Computed values

Calculations on ZnMoO₄ [C2/c, no. 15] with r2SCAN (remark: doubtful: it includes the strain energy of another functional's geometry) yield a formation energy of -1.9 eV/atom. Experimentally, ZnMoO4 (P-1) has a formation enthalpy of -1139.7 kJ/mol.
With SevenNet-0 (machine-learned potential), we obtain for Pt₂Cu₃Au₃ [Pm, no. 6] (Pm chemical order, 33% hetero-pairs) a formation energy of 0.0 eV/atom.
Calculations on Ag₃PO₄ [P4̄3n, no. 218] (ε_[001] = +0.8%, uniaxial) with HSE06 yield a calculated E_g of 1.8 eV.
With r2SCAN, we obtain for Zr₇C₃N₄ [R3̄m, no. 166] (ε_[112̄0] = -1%, uniaxial) an a of 3.284 Å, a c of 56.36 Å, a crystal density of 6.957 g cm⁻³, an average nearest-neighbor distance ⟨d_NN⟩ of 2.290 Å, a shortest center-to-vertex distance in the C coordination polyhedron of 2.281 Å and a longest C–X distance (X = first-shell neighbor) of 2.358 Å.
Calculations on MgB₂O₄ [I4/m, no. 87] with PBEsol yield a volume per atom of 9 Å³ per atom.
With PET-OMat-S (machine-learned potential), we obtain for CoZrNi₂Si₄ [Pmm2, no. 25] (remark: doubtful: it relaxed to a cell whose proportions differ from the given one's by over 8%) a formation energy of -0.4 eV/atom.
With PET-MAD-S 1.6 (machine-learned potential), we obtain for Fr₃RbNa₂BiAs [P3m1, no. 156] a volume per atom of 46 Å³ per atom.
Calculations on CdTe [P4₂/mnm, no. 136] with BLYP yield a CBM effective mass of 0.07 m_e. When CdTe (F-43m) is measured, the electron mass is 0.098 m_e.
With PBEsol, we obtain for NaCl₃ [R3̄m, no. 166] a formation energy of -0.9 eV/atom.
With PBEsol, we obtain for Pb₂MgSbBi [Cmc2₁, no. 36] a calculated E_g of 0.0 eV.
Calculations on Nb₂SB MAX phase with PET-OMat-S (machine-learned potential) yield a volume per atom of 14 Å³ per atom.
Calculations on Pt₃Ni₄Cu [I4/mmm, no. 139] (under 5 GPa) with PET-OMat-S (machine-learned potential) yield a volume per atom of 13 Å³ per atom.
With PBEsol0, we obtain for SiO₂ [P2₁/c, no. 14] a calculated lowest direct band-gap energy E_dir of 8.213 eV. As measured, SiO2 (P42/mnm) has an optical gap of 8.75 eV (single crystal, 290 K, optical absorption threshold).
With RPA@r2SCAN, we obtain for IrAl2 [Fm-3m] a formation energy of -0.7 eV/atom.
With HSE06, we obtain for MgSc₅Ni₃Au₃ [Imm2, no. 44] (at the lattice parameters of MgSc₅Cu₃Ni₃) an electronic density of states near the Fermi level (within about 0.4 eV) of 0.460 states/eV per atom.
With HSE06, we obtain for ScTa₂In₄ [I4/mmm, no. 139] a calculated E_g of 0.0 eV.
Calculations on Ga₂AlAs₂Sb [P3m1, no. 156] with GAM yield a formation energy of -0.1 eV/atom.
With optB86b-vdW, we obtain for CoNi [C2/m, no. 12] a volume per atom of 11 Å³ per atom.
Calculations on AuIn [P2₁/m, no. 11] with MACE-MPA-0 (machine-learned potential) yield a volume per atom of 22 Å³ per atom.
Calculations on ordered In₀.₅Ga₀.₅F₃ [R3̄, no. 148] with RPA@r2SCAN yield a formation energy of -2.8 eV/atom.
With r2SCAN, we obtain for Pb₃Cd₂Se₅ [R3̄m, no. 166] (ε_[112̄0] = +1%, uniaxial) a hole effective mass (harmonic mean over directions) of 0.289 m_e, an energy relative to the unstrained structure of 0.440 meV atom⁻¹ and a σ_uniaxial (tensile > 0) of 0.583 GPa.
Calculations on VRuCoSi₃ [Pmm2, no. 25] with HSE03 yield a calculated E_g of 0.0 eV.
With SevenNet-l3i5 (machine-learned potential), we obtain for Y₂Mn₃FeSi₄ [P4̄m2, no. 115] a volume per atom of 16 Å³ per atom.
Calculations on AgGa₆Sn [Amm2, no. 38] with MACE-MPA-0 (machine-learned potential) yield a formation energy of 0.0 eV/atom.
Calculations on PtNi₂Si₆ [I4/mmm, no. 139] with PBEsol yield a volume per atom of 14 Å³ per atom.
Calculations on CrRh12Zn3 [P4/mmm] with r2SCAN yield a magnetic moment per atom of 0.1 μ_B/atom.
Calculations on ScAlBr₆ [Fm3̄m, no. 225] (at the lattice parameters of ScGaBr₆) with HSE06 yield a calculated lowest direct band-gap energy E_dir of 2.465 eV.
Calculations on C₁₂H₂₄N₂Te₂ [P1̄, no. 2] with HSE06+D3 yield a CBM effective mass of 2.52 m_e.
Calculations on W₂MoVTe₈ [P3m1, no. 156] (ε_biax = -0.75% in the (0001) plane) with rev-vdW-DF2 yield a magnetic moment per atom of 0.1 μ_B/atom.
Calculations on MgMnSi [P4/nmm, no. 129] (ε_[001] = +1.2%, uniaxial) with PBEsol yield an electronic density of states near the Fermi level (within about 0.2 eV) of 0.512 states/eV per atom, a spin polarization P close to the Fermi level of -4.47 %, a maximum site-projected spin moment of 1.840 μ_B, a magnetocrystalline anisotropy per atom (positive favours an easy axis over an easy plane) of 0.079 meV atom⁻¹, a magnetocrystalline anisotropy constant K (K > 0 for an easy axis) of 0.828 MJ/m³ and a μ_orb of the most magnetic element of 0.024 μ_B.
With r2SCAN, we obtain for Li₄OBr₂ [I4/mmm, no. 139] (ε_biax = -1% in the (110) plane) a volume per atom of 15 Å³ per atom.
Calculations on BaCa₃Mg₄Bi₄H₄ [I4mm, no. 107] with TASK yield a CBM effective mass of 0.37 m_e.